First-principles data

At the r2SCAN meta-GGA level, RbS2Y [P6_3/mmc] shows a volume of 27 Å³ per atom. In the lab, RbS2Y (R-3m) shows a volume of 26.95 Å³/atom (302 K, diffraction).